Computed values

formula & space group & case & method & remark & result & experimental value \\
\hline
orthorhombic Cu$_2$GeSe$_3$ & Cmc2$_1$ & - & DFT-PBEsol & - & E$_f$ -0.2 eV/atom & Cu2GeSe3 (Cc): formation enthalpy -173.9 kJ/mol (powder, 298 K, EMF with a solid Cu+ electrolyte) \\
trigonal CsLiGeF$_6$ & P312 & (0001) biaxial strain, ε = -3% & DFT (r2SCAN) & without LO-TO splitting & highest-frequency Γ mode without LO–TO splitting 622 cm⁻¹ & - \\
tetragonal ordered Ga$_{0.2}$Al$_{0.8}$P$_{0.4}$As$_{0.6}$ & I-4m2 & uniaxial [110] strain of +1.5% & DFT-PBEsol & - & average volume per atom 22 A^3/atom & - \\
tetragonal Ga$_4$Al$_2$P$_3$As$_3$ & P-4m2 & uniaxial [100] strain of +1.5% & hybrid DFT (HSE06) & - & theoretical minimum vertical band gap 2.008 eV & - \\
HfZrTiS6 & Cm & - & r2SCAN+D3(BJ) & - & average volume per atom 21 A^3/atom & - \\
orthorhombic ordered Ga$_{0.25}$Al$_{0.75}$P$_{0.25}$As$_{0.75}$ & Amm2 & (001) biaxial strain, ε = +3% & PET-OMat-S (machine-learned potential) & - & Tr(κ$_L$)/3 at room temperature 32.52 W/(m·K); direction-averaged lattice contribution to the thermal conductivity at room temperature with every element isotopically pure 32.93 W/(m·K) & - \\
BaAlGaPo4 & I222 & - & DFT-PBEsol & - & average volume per atom 36 A^3/atom & - \\
InAu2Sb & Pm & +0.75% uniaxial strain along [010] & HSEsol+SOC & doubtful: it relaxed to a cell whose proportions differ from the given one's by over 8% & DOS within ~0.2 eV of E$_F$ 0.334 states/eV per atom; mean Fermi velocity ⟨v$_F$⟩ 10.00 10⁵ m/s; energy relative to the unstrained structure 0.109 meV atom⁻¹; σ$_{uniaxial}$ (tensile > 0) 0.216 GPa & - \\
tetragonal K$_2$ZnO$_2$ & I4/mmm & - & DFT (r2SCAN) & - & E$_f$ -1.5 eV/atom & - \\
trigonal Sn$_2$TiS$_3$Se$_3$ & P3m1 & - & r2SCAN+D3(BJ) & - & average volume per atom 23 A^3/atom & - \\
tetragonal perovskite SrRuO$_3$ & I4/mcm & (110) biaxial strain, ε = +1% & TASK & - & net magnetic moment μ 0.4 μ_B/atom & unstrained SrRuO3 (perovskite): saturation moment per atom 0.32 μB (approximate, ground state) \\
monoclinic AuInSe$_2$ & C2 & - & GW (G₀W₀@HSE06) & - & theoretical minimum vertical band gap 1.916 eV & - \\
tetragonal CuIn$_4$AlS$_8$ & P-42m & - & PET-OMat-S (machine-learned potential) & - & compression modulus 34 GPa & - \\
orthorhombic Li$_2$GeSe$_3$ & Imm2 & (001) biaxial strain, ε = +2% & rSCAN & - & energy relative to the unstrained structure 2.614 meV atom⁻¹; mean in-plane normal stress in the tension-positive convention 0.907 GPa & - \\
hcp Sn & - & - & HISS & doubtful & mean Fermi velocity ⟨v$_F$⟩ 15.29 10⁵ m/s & - \\
tetragonal MoPt$_2$ & I4/mmm & - & hybrid DFT (HSE06) & - & E$_f$ -0.3 eV/atom & - \\